First-principles data

Sn2Hf4C3Ge3 (P3m1) by rev-vdW-DF2 -> mean atomic volume 20.2 A^3/atom
HfC (P6<sub>3</sub>mc, no. 186) by DFT (PBE) -> mean atomic volume 14.8 A^3/atom
Hg2GeSe4 (I-4) by RPBE -> mean atomic volume 30.9 A^3/atom [observed: volume 25.87 Å³/atom (150 K, diffraction)]
TaNbCo6 (P-6m2) by DFT (PBEsol) -> mean atomic volume 11.6 A^3/atom
BaAl<sub>4</sub> (I4/mmm, no. 139) by PET-OMat-S (machine-learned potential) -> mean atomic volume 23.8 A^3/atom
NaMgAs (P4/nmm) by DFT (PBEsol) -> mean atomic volume 22.7 A^3/atom [observed: volume 23.26 Å³/atom (diffraction)]
La2TiRuO6 (P4/mmm), at 4 GPa by DFT (r2SCAN) -> mean atomic volume 12.1 A^3/atom
Pb<sub>2</sub>TeS (P4/mmm, no. 123) by DFT (PBEsol) -> mean atomic volume 30.4 A^3/atom